{"compound": "C₂H₁₈CdN₂O₁₂S₂", "space_group": "P1̄", "system": "at 1 GPa", "method": "PET-OMAD-S+D3(BJ) (machine-learned potential)", "average volume per atom [Å³/atom]": 8, "experimental value": "C2H18CdN2O12S2 (P-1) at ambient pressure: volume = 9.09 Å³/atom (293 K, diffraction)"}
{"compound": "CrPt₆In", "space_group": "P4/mmm", "method": "PBEsol", "average volume per atom [Å³/atom]": 15}
{"compound": "RbSrSb", "space_group": "P6₃/mmc", "method": "SCAN+rVV10", "average volume per atom [Å³/atom]": 36}
{"compound": "Hf₂TiNiSi₄", "space_group": "Pmm2", "method": "PBEsol", "average volume per atom [Å³/atom]": 15}
{"compound": "B2 TiCu", "method": "EAM (force field)", "average volume per atom [Å³/atom]": 15, "experimental value": "TiCu (P4/mmm): volume = 14.08 Å³/atom (diffraction)"}
{"compound": "MnGeO₃", "space_group": "C2/c", "system": "FM", "method": "r²SCAN", "average volume per atom [Å³/atom]": 12, "experimental value": "MnGeO3 (Pbca): volume = 12.07 Å³/atom (diffraction)"}
{"compound": "KBe₂F₅", "space_group": "C2", "system": "-0.5% [001] uniaxial strain", "method": "PBEsol", "average volume per atom [Å³/atom]": 13}
{"compound": "BP", "space_group": "P6₃/mmc", "system": "-1.5% biaxial strain parallel to (0001)", "method": "rev-vdW-DF2", "average volume per atom [Å³/atom]": 17, "experimental value": "unstrained BP (F-43m): volume = 11.68 Å³/atom (diffraction)"}